Computed values

CuS2 (copper disulfide) [Pa-3], starting from the Pbca phase | LDA | calculated electronic band gap 0.00 eV; vs measured: band gap 0 eV (pyrite, a metal, no gap)
Ge5SiN8 [F-43m], ε_[111] = +3%, uniaxial | GGA-PBEsol | calculated electronic band gap 1.72 eV
hexagonal cadmium telluride | r2SCANh | calculated electronic band gap 1.62 eV; vs measured: CdTe (P63mc): band gap 1.47 eV (film, UV-Vis absorption)
Si7C3 [R3m], biaxially strained by +1.5% in the (0001) plane | BLYP | calculated electronic band gap 0.00 eV